Benchmark for C12H10Br2O6 (P21/c)

Volume: calculated: r²SCAN+rVV10 11.28 Å³/atom | measured: 11.84 Å³/atom (150 K, diffraction)